DFT results

| Formula | Symmetry | Case | Functional | Remark | Result | lab value |
|---|---|---|---|---|---|---|
| CdHg₂S₂Se | C2 | neutral selenium vacancy (V_{Se}), 24-atom host supercell | r2SCAN+D3(BJ) | - | average outward breathing displacement of the defect's nearest neighbours -0.471 angstrom; largest host-atom relaxation distance 0.583 angstrom | - |
| Mg2SeTe | R3m | (11-20) surface, 6.6 Å film | PET-OMat-S (machine-learned potential) | - | specific surface energy 0.36 J m-2 | - |
| (112̄0) LaIrAl₂ surface | R3m | 8.7 Å thick | HISS+SOC | doubtful: it includes the strain energy of another functional's geometry | specific surface energy 1.38 J m-2 | - |
| MgI₂ | P3m1 | 2D slab, 2-layer stack | PBEsol+D3(BJ) | - | calculated band gap 3.85 eV | - |
| Pd₈Cu₃ | C2/m | - | PBEsol | - | elastic-constant Debye temperature TD 309.2 K | - |
| Ag2GeSTe2 | Cmc21 | - | PBEsol | - | modulus of rigidity (Hill average) 13.67 GPa; Young's modulus (Voigt–Reuss–Hill average) 37.63 GPa; VRH Poisson's ratio 0.377; isotropic aggregate VP 3.419 km s⁻¹; transverse elastic wave velocity in the polycrystal 1.521 km s⁻¹; elastic-constant Debye temperature TD 170.4 K | - |
| HfTaCN | P3m1 | substitutional boron impurity at the carbon site (B_{C}), site fraction 1/9 | HSE06 | - | DOS near EF (about ±0.4 eV) 0.130 states/eV per atom | - |
| (112̄0) InGa₄P₂Sb₃ surface | R3m | 6.3 Å thick | LDA | - | ionization potential 5.06 eV | - |
| (010) Ca₂PdAu surface | P2₁/m | 6.7 Å thick | HSE06 | - | calculated band gap 0.00 eV | - |
| (112̄0) Rb₄PtAs₂ surface | R3̄m | 14.5 Å thick | r2SCAN | - | specific surface energy 0.29 J m-2 | - |
| NbPd4 | I4/m | (100) surface, 9.4 Å film | r2SCAN | - | work function 4.35 eV | - |
| MgMnAu2 | P4/mmm | (110) surface, 4.5 Å film | PBEsol+DMFT | - | max. long-lived d moment (PM state) 3.902 μ_B; max. d-shell μ_inst 3.962 μ_B | - |
| ScHCl | R3̄m | 2D slab, 2-layer stack | HSE06+D3(BJ) | - | DOS near EF (about ±0.2 eV) 0.156 states/eV per atom | - |
| BaBi5 | Immm | - | PBEsol | doubtful: it relaxed to a cell whose proportions differ from the given one's by over 8% | elastic-constant Debye temperature TD 121.2 K | - |
| rock-salt HfC | Fm-3m | Ir substituting for Hf, 1 in 16 | LDA | - | DOS near EF (about ±0.4 eV) 0.257 states/eV per atom | - |
| Ca₃PCl₃ perovskite | - | - | mBEEF | - | volume 27.0 Å³/atom | volume 26.22 Å³/atom (diffraction) |